Computed values

formula & space group & case & functional & remark & volume [Å3/atom] & measured \\
\hline
orthorhombic Fr₂CuAgO₄ & #38 & - & PBEsol & - & 23.7 & - \\
tetragonal Zr₃ScCd₄ & #107 & - & MACE-MPA-0 (machine-learned potential) & - & 22.3 & - \\
orthorhombic Ti₆HfNb₂In₃ & #65 & biaxially strained by +2.4% in the (001) plane & r²SCAN & - & 19.1 & - \\
TaPd & P4/nmm & +3% biaxial strain in the (001) plane & r²SCAN & - & 16.9 & - \\
PdCu2 & C2/m & - & MEAM (force field) & - & 12.2 & - \\
ZrTa2C & Cmmm & +1% biaxial strain in the (001) plane & vdW-DF-cx & - & 16.2 & - \\
rhombohedral Mg₂GeZn₂O₅ & #160 & - & HSEsol+SOC & - & 12.3 & - \\
monoclinic AlB₃Sb₃As & #8 & - & PET-OMat-S (machine-learned potential) & - & 19.7 & - \\
orthorhombic RbNaTiO₃ & #63 & - & LDA & - & 14.1 & - \\
MgAg2TiSe4 & I-4 & - & SOGGA & - & 25.0 & - \\
MgHgZn2Se4 & P-4m2 & -1.5% biaxial strain in the (001) plane & PET-OMat-S (machine-learned potential) & - & 25.8 & - \\
tetragonal MgRhCu₂ & #123 & - & WC & - & 13.1 & - \\
tetragonal CoTeO & #129 & - & HSE06 & doubtful & 18.8 & - \\
CdPt & P4/mmm & - & HSE06 & - & 17.1 & - \\
Ga2At3 & I41/amd & -0.75% biaxial strain in the (110) plane & PET-MAD-S 1.6 (machine-learned potential) & - & 37.5 & - \\
monoclinic AlInGa₂O₆ & #8 & - & HSE06+D3(BJ) & - & 10.8 & - \\
monoclinic Ir₂Rh₂Cu & #8 & at 20 GPa & LDA & - & 12.5 & - \\
tetragonal Ag₂ZnPbSe₄ & #121 & at 3 GPa & PBEsol & - & 25.1 & - \\
tetragonal YAgCuSi₂ & #119 & - & PET-OMAD-S (machine-learned potential) & - & 16.6 & - \\
Mg2Si2PSb3 & C2 & - & HSE06 & - & 27.4 & - \\
cubic VNb & #227 & - & PBEsol & - & 15.3 & - \\
hexagonal ZrN & #189 & biaxially strained by +2.4% in the (0001) plane & HSE06 & - & 13.4 & unstrained ZrN (Fm-3m): volume 11.99 Å³/atom (diffraction) \\
orthorhombic LaTaO₄ & - & biaxially strained by -2.4% in the (010) plane & PBEsol & - & 13.2 & unstrained LaTaO4 (Cmc21): volume 13.70 Å³/atom (diffraction) \\
orthorhombic Ta₂CN & #38 & - & r²SCAN+rVV10 & - & 11.7 & - \\
trigonal Cd₃BeS₂Te₂ & #156 & at 6 GPa & HSE06 & - & 24.5 & - \\
orthorhombic YInO₃ & - & - & HSE06 & - & 12.9 & YInO3 (P63cm): volume 13.86 Å³/atom (diffraction) \\
rhombohedral ScAsS₃ & #161 & - & PET-OMat-S (machine-learned potential) & - & 24.0 & - \\
cubic Hf₂MoAg & #225 & - & SCAN & - & 18.3 & - \\
V2In & I4/mmm & -1% biaxial strain in the (001) plane & PET-MAD-S 1.6 (machine-learned potential) & - & 15.7 & - \\
rhombohedral TaNbMoP₃ & #146 & - & r²SCAN & - & 15.4 & - \\
rhombohedral NaOsF₆ & #148 & - & r²SCAN & - & 13.1 & - \\
trigonal Cd₄Hg₂SSe₅ & #156 & - & PBEsol & - & 27.8 & - \\